Calculated properties

Task: estimate the r2SCAN+rVV10 result for Rb6AlSb3 (P21/m).
Answer: volume 39.7 Å³/atom
Measurements on Rb6AlSb3 (P21/m) find a volume of 40.44 Å³/atom (diffraction).

Task: estimate the r2SCAN result for Sr₈NiFe₆RhO₂₄ (P4/mmm).
Answer: density 5.82 g/cm³, energy above competing phases 15 meV/atom and states at Fermi level 0.18 per eV per atom